r²SCAN+D3(BJ)-ATM run on monoclinic pentavanadium octasulfide (C2/m) finished: largest spin moment on one atom = 1.877 μB; vs expt.: ordered moment = 1.5 μB (for V, neutron diffraction)
HSE12s run on orthorhombic K2VCl3F(0 1 0) surface (Immm), thickness t = 7.3 Å (remark: not the ground state) finished: largest spin moment on one atom = 2.453 μB
TASK run on defect chalcopyrite manganese selenogallate finished: largest spin moment on one atom = 4.450 μB; vs expt.: ordered moment = 4.8 μB (for Mn, neutron powder diffraction at 4.2 and 3 K)
PBEsol run on trirutile Cr2TeO6(0 0 1) surface, thickness t = 18.3 Å finished: largest spin moment on one atom = 2.119 μB
HSE06 run on orthorhombic HfMoO4 (Cmmm) finished: largest spin moment on one atom = 1.826 μB
EV93 run on trigonal CsYMnBr6 (P312) finished: largest spin moment on one atom = 4.470 μB
GAM run on trigonal Ge3Bi11SeTe21 (P31m) finished: largest spin moment on one atom = 0.155 μB
r²SCAN+rVV10 run on TiVCl6 (C2/m) finished: largest spin moment on one atom = 2.237 μB